Calculated properties

| formula | symmetry | system | observed | functional | remark | ε(0) |
|---|---|---|---|---|---|---|
| NaCl-type ytterbium monoselenide | - | - | - | PBE | - | 12.4 |
| h-ScN | P63/mmc | - | ScN (Fm-3m): static permittivity = 29.5 (film, spectroscopic ellipsometry) | PBE | doubtful | 34.9 |
| orthorhombic As$_{2}$GaK$_{2}$Na | Ibam, No. 72 | - | - | PBEsol | doubtful | 13.7 |
| monoclinic Al$_{2}$AsGaSb$_{2}$ | Cm, No. 8 | - | - | PBEsol | doubtful | 14.5 |
| trigonal BrPTi | P3m1, No. 156 | -1% biaxial strain in the (0001) plane | - | PBE+D3(BJ) | doubtful | 29.0 |
| trigonal LuO$_{3}$Y | P3m1, No. 156 | +3.6% biaxial strain in the (0001) plane, other dimensions held | - | PBE | - | 34.2 |
| hexagonal SeTeW | P6$_{3}$mc, No. 186 | +1.5% biaxial strain in the (0001) plane, other dimensions held | - | PBE+D3(BJ) | doubtful | 15.6 |
| phenacite-type germanium nitride | - | +1.5% biaxial strain in the (0001) plane, other dimensions held | Ge3N4 (amorphous): static permittivity = 8 (film, vapor deposited, average over growth temperatures) | PBEsol | - | 10.2 |
| hexagonal lanthanum oxide | - | - | static permittivity = 30 (approximate) | PBEsol | - | 26.2 |
| orthorhombic tridymite (SiO2) | C2221 | +1.2% uniaxial strain along [100] | unstrained SiO2 (amorphous, fused quartz): static permittivity = 3.9 (at 1 MHz) | PBE | - | 3.9 |
| tetragonal ordered HfSn$_{0.5}$Si$_{0.5}$O$_{4}$ | I$\bar{4}$m2, No. 119 | - | - | LDA | - | 32.1 |
| WMoS4 | Pm | +1% biaxial strain in the (001) plane | - | PBE+D3(BJ) | - | 12.7 |
| orthorhombic PtRb$_{2}$S$_{2}$ | Immm, No. 71 | -3.6% uniaxial strain along [100], other dimensions held | - | PBE | - | 9.0 |
| tetragonal SnO$_{2}$ (tin dioxide) | I4$_{1}$/amd, No. 141 | on the lattice of TiO2 | unstrained SnO2 (P42/mnm): static permittivity = 9 (ceramic) | PBEsol | - | 9.8 |
| hexagonal gallium nitride | - | +2.4% biaxial strain in the (11-20) plane | unstrained GaN (hexagonal, P63mc): static permittivity = 9 (298 K) | r2SCAN | - | 10.5 |
| rhombohedral ordered LiCd$_{0.5}$Zn$_{0.5}$P | R3m, No. 160 | -1% biaxial strain in the (0001) plane | - | PBEsol | doubtful | 16.5 |
| trigonal BInN$_{2}$ | P3m1, No. 156 | - | - | PBEsol | doubtful | 24.5 |
| zinc-blende aluminum antimonide | - | - | static permittivity = 11 (zincblende) | r2SCAN | - | 11.5 |
| rock-salt BaSe | Fm-3m | - | static permittivity = 10.7 | r2SCAN | - | 12.3 |
| cubic HfO$_{6}$SnSr$_{2}$ | Fm$\bar{3}$m, No. 225 | - | - | r2SCAN+D3(BJ)-ATM | - | 55.7 |
| rock-salt rubidium bromide | - | - | static permittivity = 4.87 | PBE | - | 5.7 |
| Al3PAs2 | Imm2 | -0.5% uniaxial strain along [010] | - | PBEsol | - | 11.2 |
| YSc2InN4 | I-4m2 | -1% biaxial strain in the (001) plane | - | PBE | doubtful | 68.8 |
| tetragonal ordered In$_{0.5}$Al$_{0.5}$P | P$\bar{4}$m2, No. 115 | -1% biaxial strain in the (001) plane | - | PBEsol | - | 12.1 |